Q: What does r²SCAN+D4 give for Mg2Zn2S3Se [P3m1] (-1% uniaxial deformation along [11-20])?
A: The calculated minimum direct energy gap is 2.424 eV.

Task: estimate the AM05 result for Ga4AlN5 [I-4m2].
Answer: calculated minimum direct energy gap 2.196 eV
In the lab, Al0.2Ga0.8N (alloy, wurtzite, P63mc) shows a band gap of 3.88 eV (film, 295 K, optical transmission).

Task: estimate the HSEsol result for CdSnS2 [C2/m].
Answer: calculated minimum direct energy gap 0.982 eV

Task: estimate the LDA result for MgBi2O6 [P42/mnm] (+1% biaxial strain in the (001) plane) (remark: doubtful: the k-points may have missed a band edge, or a crossing of bands).
Answer: calculated minimum direct energy gap 0.398 eV
Experiment gives unstrained MgBi2O6 (P42/mnm) an optical gap of 1.61 eV (diffuse reflectance).